Simulation summary

DFT (PBEsol) run on ordered Ga0.75Al0.25As (P-4m2) finished: E_form = -0.34 eV per atom
HSE06@PBE run on rocksalt strontium telluride, biaxially strained by -1.5% in the (001) plane finished: theoretical minimum direct energy gap = 3.139 eV; vs experiment: unstrained SrTe (Fm-3m): smallest direct gap = 3.6 eV (optical spectroscopy)
DFT (PBEsol) run on PtNi3 (P2/m), at 4 GPa finished: density of electronic states g(E) within roughly 0.2 eV on either side of the Fermi level = 1.445 states/eV per atom, ⟨vF⟩ = 2.697 10⁵ m/s, DOS spin polarization near EF = -53.10 %, max. atomic spin moment ms = 0.702 μB
r2SCAN meta-GGA run on Ni (Fm-3m), started as Fmmm finished: cell volume per atom = 10.5 Å³ per atom; vs experiment: volume = 10.94 Å³/atom (293 K, diffraction)
rev-vdW-DF2 run on GeSb2Te4 (R3m), +1.5% biaxial strain in the (0001) plane finished: strain component in the direction normal to (0001) = -1.569 %
rev-vdW-DF2 run on Ga2In2S2SeTe (P31m) (remark: doubtful: it includes the strain energy of another functional's geometry) finished: E_form = -0.51 eV per atom
DFT-LDA run on molybdenum mononitride (MoN) (P63/mmc) finished: density of electronic states g(E) within roughly 0.2 eV on either side of the Fermi level = 0.377 states/eV per atom
r2SCAN meta-GGA run on ordered Hf0.75Zr0.25O2 (P1) finished: cell volume per atom = 11.5 Å³ per atom
MACE-MPA-0 (machine-learned potential) run on silver indium oxide (AgInO2) (P3m1) finished: E_form = -0.88 eV per atom
PBE+U run on GeO8V3 (C2) finished: cell volume per atom = 9.6 Å³ per atom
DFT (PBEsol) run on copper tantalum selenide (Cu3TaSe4) (P-43m) finished: VRH Poisson's ratio = 0.241, longitudinal sound velocity vl (polycrystalline) = 3.322 km/s, shear sound speed (polycrystalline) = 1.941 km/s, Debye temperature from elastic wave velocities = 228.8 K
DFT (PBEsol) run on HfSi4Ta3 (Pm) finished: density of electronic states g(E) within roughly 0.2 eV on either side of the Fermi level = 0.501 states/eV per atom
PBE+D3(BJ) run on platinum disulfide (PtS2) (P-3m1), uniaxial [1-100] strain of +0.8% finished: cell volume per atom = 17.3 Å³ per atom; vs experiment: unstrained PtS2 (P-3m1): volume = 18.26 Å³/atom (diffraction)
MACE-MPA-0 (machine-learned potential) run on ScInO3 (R3c), -1% biaxial strain in the (10-10) plane finished: cell volume per atom = 12.5 Å³ per atom
DFT (PBEsol) run on HSeY (P-6m2), uniaxially strained by +2.4% along [11-20], zero transverse strain finished: average nearest-neighbor distance = 2.431 angstrom, shortest H–X distance (X in the first shell) = 2.195 angstrom, distance from hydrogen to the furthest atom in its first coordination sphere = 2.224 angstrom
PET-OMat-S (machine-learned potential) run on In2Ga3AlSb6 (Pmm2) finished: cell volume per atom = 32.2 Å³ per atom